| Crystal | Symmetry | System | Method | Remark | Result | experiment |
|---|---|---|---|---|---|---|
| MgZn3O4 | P3m1 | La substituting for Mg, 1 in 4 | r²SCAN+D4 | doubtful: it includes the strain energy of another functional's geometry | substitution energy 0.64 eV | - |
| CdHgSSe | R3m | (11-20) surface, 6.4 Å film | revPBE+D3(BJ) | - | electron affinity 4.32 eV | - |
| CdZnO2 | P3m1 | neutral Cd vacancy, 36-atom cell | r2SCAN | - | mean outward shift of the defect site's first shell of neighbours 0.014 Å; largest shift of a host atom 0.135 Å | - |
| wurtzite BeO(10$\bar{1}$0) surface | P6$_{3}$mc | film 18.7 angstroms in thickness | PBE | - | ionization energy 6.84 eV | - |
| hexagonal intermetallic Hf$_{3}$Ti$_{2}$Ga$_{3}$ | P6$_{3}$/mcm | neutral Ti antisite on the Ga site (TiGa), 32-atom supercell | r2SCAN | doubtful: the average over energy may be far from the value at the Fermi level itself, and can even change the other way | density of states within about 0.4 eV of the Fermi level 0.815 states/eV per atom | - |
| orthorhombic K$_{3}$B$_{2}$TaNb$_{2}$O$_{12}$ | Amm2 | - | PBE | doubtful | hole mass (harmonic mean over directions) 3.032 m_e | - |
| orthorhombic Al$_{3}$P$_{2}$As(010) surface | Imm2 | film 11.7 angstroms in thickness | TPSS | - | electron affinity 4.45 eV | - |
| monoclinic Mo$_{2}$SiGe(100) surface | P2$_{1}$ | film 9.9 angstroms in thickness | PBE | - | density of states within about 0.2 eV of the Fermi level 0.784 states/eV per atom | - |
| Ga3AlP3As | R3m | neutral P vacancy (site 3 of 3), 32-atom cell | PBEsol | doubtful | net spin moment of the cell 0.096 μB; largest spin moment on one atom 0.009 μB | - |
| monoclinic Al$_{2}$Zn$_{2}$MgSi$_{3}$N$_{8}$ | Pm | - | PBEsol | - | volume 10.4 Å³ per atom | - |
| hexagonal ReSTe | P6$_{3}$mc | - | MS2 | doubtful: it includes the strain energy of another functional's geometry | formation energy -0.03 eV per atom | - |
| monoclinic tantalum tin sulfide (TaSnS$_{4}$) | P2/m | free-standing 2D crystal, thickness 1 layer | PBE+D3(BJ) | - | formation energy -0.71 eV per atom | - |
| In2TeSe | Cm | sheet, 1 layer | PBE+D3(BJ) | - | formation energy -0.29 eV per atom | - |
| monoclinic hafnium zirconium titanium silicide (HfZr$_{2}$TiSi$_{4}$) | Pm | substitutional Nb impurity at the Zr site (NbZr) (site 4 of 4), dopant: Nb, 25% | r2SCAN | - | lattice constant a 6.788 Å; lattice constant b 3.736 Å; lattice constant c 10.38 Å; mean distance from the doped site to its 7 nearest neighbours 2.712 Å; change in volume per atom -1.944 % | - |
| monoclinic intermetallic CuIn$_{2}$(010) surface | C2/m | film 3.5 angstroms in thickness | LDA | doubtful: it includes the strain energy of another functional's geometry | surface energy 0.73 J/m² | - |
| trigonal magnesium zinc oxide (MgZnO$_{2}$) | P3m1 | substitutional Al impurity at the Zn site (AlZn) (site 1 of 2), 1 out of 8 | PBE | - | lattice constant a 3.293 Å; lattice constant c 10.46 Å; mean distance from the doped site to its 4 nearest neighbours 1.818 Å; change in volume per atom -0.067 % | - |
| ZrNiGe2 | Pmn21 | (100) surface, 7.8 Å film | vdW-DF-cx | doubtful: it includes the strain energy of another functional's geometry | surface energy 1.56 J/m² | - |
| hexagonal CdCaAsBr(11$\bar{2}$0) surface | P$\bar{6}$m2 | film 9.6 angstroms in thickness | PBEsol | - | computed band gap 1.50 eV | - |
| trigonal Ga$_{4}$In$_{2}$N$_{3}$As$_{3}$ | P3m1 | neutral As antisite on the In site (AsIn) (3-fold site), 36-atom supercell, elemental reference states | PBE | - | formation energy 2.06 eV | - |
| argutite (GeO$_{2}$) | - | (001)-oriented surface, film 7.3 angstroms in thickness | PBE | - | surface energy 2.02 J/m² | - |
| PtCuAl4 | R-3m | - | PET-MAD-S 1.6 (machine-learned potential) | without LO-TO splitting | highest zone-center phonon 287 cm⁻¹ | - |
| In5AlN2Sb4 | Pm | - | PET-OMAD-S (machine-learned potential) | - | bulk modulus 56 GPa | - |
| monoclinic copper chromium bromide (CuCrBr$_{4}$) | P2/m | free-standing 2D crystal, thickness 1 layer | rVV10 | - | density of states within about 0.2 eV of the Fermi level 0.582 states/eV per atom; spin polarisation near the Fermi level 89.57 %; largest spin moment on one atom 2.869 μB | - |
| triclinic Ge$_{5}$Si$_{9}$ | P1 | neutral Ge monovacancy (VGe) (site 1 of 5), 28-atom supercell | PBE | doubtful | net spin moment of the cell 0.445 μB; largest spin moment on one atom 0.068 μB | - |
| tetragonal SnSiC$_{2}$ | P$\bar{4}$m2 | - | r2SCAN | - | volume 12.9 Å³ per atom | - |
| hexagonal GaS | - | free-standing 2D crystal, 3 ML | HSE06@PBE | - | computed band gap 2.58 eV | GaS (2H hexagonal, P63/mmc): band gap 2.7 eV (few layers, 5 layers, spectroscopic imaging ellipsometry) |
| Ga2AlAs3 | Cm | S substituting for As (site 5 of 6), 8.33% S | PBE+D3 | doubtful | net spin moment of the cell 0.000 μB; largest spin moment on one atom 0.000 μB | - |
| cubic Li$_{2}$S(110) surface | - | film 8.1 angstroms in thickness | BLYP | - | ionization energy 5.16 eV | - |
| monoclinic scandium indium gallium nitride (Sc$_{3}$InGa$_{2}$N$_{6}$) | C2/m | - | PBEsol | - | static dielectric constant 54.6 | - |
| rhombohedral Bi1 Ge1 Sb1 Te4 | R3m, no. 160 | two-dimensional crystal, 1 layer | HSE06@PBE | - | computed smallest direct gap 0.910 eV | bulk Bi1 Ge1 Sb1 Te4 (trigonal, R-3m): band gap 0.2 eV |
| monoclinic ZrHf$_{3}$SSe$_{7}$ | Cm | - | PBE+D3(BJ) | - | volume 24.0 Å³ per atom | - |
| cubic yttrium phosphide (YP) | Fm$\bar{3}$m | (001)-oriented surface, film 22.4 angstroms in thickness | PBE+SOC | - | work function 4.13 eV | - |